Computed values

[PBE+D3] 211 MAX phase vanadium aluminium carbide: elastic constant C33 = 352 GPa, elastic constant C44 = 166 GPa, elastic constant C66 = 139 GPa
[r²SCANh] AlSb (aluminium antimonide) in #216: elastic constant C33 = 88.8 GPa, elastic constant C44 = 42.8 GPa, elastic constant C66 = 42.8 GPa; vs observed: C44 = 41.55 GPa (sphalerite, 300 K, ultrasonic wave propagation)
[rev-vdW-DF2] monoclinic ZrO2 in P21/c: elastic constant C33 = 220 GPa, elastic constant C44 = 84.7 GPa, elastic constant C66 = 127 GPa
[HSEsol] CrOCl in Pmmn: elastic constant C33 = 4.8 GPa, elastic constant C44 = 2.1 GPa, elastic constant C66 = 61.0 GPa
[revPBE+D3] rock-salt rubidium bromide in #225: elastic constant C33 = 31.1 GPa, elastic constant C44 = 3.1 GPa, elastic constant C66 = 3.1 GPa; vs observed: C44 = 3.8 GPa (cubic, single crystal, 300 K)
[BLYP] L10 NbIr: elastic constant C33 = 392 GPa, elastic constant C44 = 107 GPa, elastic constant C66 = 42.1 GPa
[HSE06+D3] PbFCl-type strontium chloride fluoride: elastic constant C33 = 82.7 GPa, elastic constant C44 = 30.4 GPa, elastic constant C66 = 33.7 GPa; vs observed: C33 = 76.8 GPa (ultrasonic and Brillouin scattering), C44 = 28.7 GPa (ultrasonic and Brillouin scattering), C66 = 31.5 GPa (ultrasonic and Brillouin scattering)
[optB88-vdW] kagome CsTi3Bi5: elastic constant C33 = 24.6 GPa, elastic constant C44 = 11.8 GPa, elastic constant C66 = 22.9 GPa
[MS2] 2H-stannic sulfide in #164: elastic constant C33 = 7.7 GPa, elastic constant C44 = 2.6 GPa, elastic constant C66 = 43.1 GPa; vs observed: C33 = 39 GPa (2H (also labelled 1T), trigonal berndtite, single crystal, 295 K, rho*v_L^2 from time-domain Brillouin scattering velocity)
[SCAN] tiemannite (mercury(II) selenide): elastic constant C33 = 62.0 GPa, elastic constant C44 = 21.4 GPa, elastic constant C66 = 21.4 GPa; vs observed: C44 = 22 GPa (at 300 K, by pulse-echo sound-velocity measurements)
[HSE06] LiI (lithium iodide) in #225: elastic constant C33 = 33.4 GPa, elastic constant C44 = 15.1 GPa, elastic constant C66 = 15.1 GPa; vs observed: C44 = 13.5 GPa (300 K)
[SCAN] chalcopyrite copper thiogallate in #122: elastic constant C33 = 122 GPa, elastic constant C44 = 55.5 GPa, elastic constant C66 = 56.8 GPa
[SCAN] skutterudite iridium triarsenide: elastic constant C33 = 295 GPa, elastic constant C44 = 94.2 GPa, elastic constant C66 = 94.2 GPa
[vdW-DF2] spinel CdCr2Se4 in Fd-3m: elastic constant C33 = 76.4 GPa, elastic constant C44 = 30.9 GPa, elastic constant C66 = 30.9 GPa
[r2SCAN] BaSO4 in Pnma: elastic constant C33 = 110 GPa, elastic constant C44 = 6.9 GPa, elastic constant C66 = 24.9 GPa
[rVV10] chalcopyrite copper indium selenide in #122: elastic constant C33 = 69.3 GPa, elastic constant C44 = 28.1 GPa, elastic constant C66 = 28.1 GPa
[revPBE] Bi2Ge3O9 in P63/m: elastic constant C33 = 45.3 GPa, elastic constant C44 = 17.7 GPa, elastic constant C66 = 33.1 GPa
[revPBE+D3] zinc-blende InSb in F-43m: elastic constant C33 = 59.5 GPa, elastic constant C44 = 26.6 GPa, elastic constant C66 = 26.6 GPa; vs observed: C44 = 30.2 GPa (cubic ZnS structure)
[r2SCAN] hexagonal ReB2 in P63/mmc: elastic constant C33 = 1078 GPa, elastic constant C44 = 278 GPa, elastic constant C66 = 257 GPa; vs observed: C33 = 1023 GPa (hexagonal ReB2 type, 295 K, resonant ultrasound spectroscopy), C44 = 269 GPa (hexagonal ReB2 type, 295 K, resonant ultrasound spectroscopy), C66 = 241 GPa (hexagonal ReB2 type, 295 K, resonant ultrasound spectroscopy)
[revTPSS] beta-K2SO4-type thallous selenate (remark: it relaxed far from the starting structure): elastic constant C33 = 28.2 GPa, elastic constant C44 = 5.3 GPa, elastic constant C66 = 6.4 GPa
[BEEF-vdW] fcc palladium: elastic constant C33 = 180 GPa, elastic constant C44 = 67.5 GPa, elastic constant C66 = 67.5 GPa; vs observed: C44 = 71.7 GPa (at room temperature, on a single crystal)
[optB86b-vdW] hexagonal WC in P-6m2: elastic constant C33 = 959 GPa, elastic constant C44 = 309 GPa, elastic constant C66 = 237 GPa; vs observed: C33 = 972 GPa (single crystal, ultrasonic pulse-echo), C44 = 328 GPa (single crystal)
[rVV10] SrGeO3 (strontium metagermanate) in #221: elastic constant C33 = 270 GPa, elastic constant C44 = 134 GPa, elastic constant C66 = 134 GPa
[r²SCAN0] Bi4Si3O12 (bismuth orthosilicate) in #220: elastic constant C33 = 146 GPa, elastic constant C44 = 57.0 GPa, elastic constant C66 = 57.0 GPa